Calculated properties

magnesium sulfide (MgS) (Fm-3m), lattice fixed to that of MgSe
functional: GW (G0W0 from PBE)
theoretical minimum direct energy gap: 4.019 eV

InAlSb2 (Pmc21)
functional: HSE06@PBE
theoretical minimum direct energy gap: 1.173 eV

ordered MoSe1.25S0.75 (Cm), -0.5% uniaxial deformation along [010]
functional: HSE06@PBE
theoretical minimum direct energy gap: 1.849 eV

ordered Mg0.5Zn0.5O (Pmmn), -2% (010) biaxial strain
functional: GLLB-SC
theoretical minimum direct energy gap: 5.183 eV
measured: Mg0.5Zn0.5O (alloy, P63mc): band gap = 4.5 eV (film)

Mg1 O5 Ti1 Zr1 (Amm2), under +3% shear between [100] and [010]
functional: SCAN
theoretical minimum direct energy gap: 3.548 eV

Ge1 In1 Sb1 Se4, atomically thin sheet
functional: PBE
theoretical minimum direct energy gap: 0.656 eV

NaCaIn3P4 (P-43m)
functional: MS2
theoretical minimum direct energy gap: 0.811 eV

CuAu-ordered In0.5Ga0.5P, +1% (001) biaxial strain
functional: HSE06@PBE
theoretical minimum direct energy gap: 1.429 eV
measured: unstrained In0.5Ga0.5P (alloy, F-43m): band gap = 1.9 eV (295 K)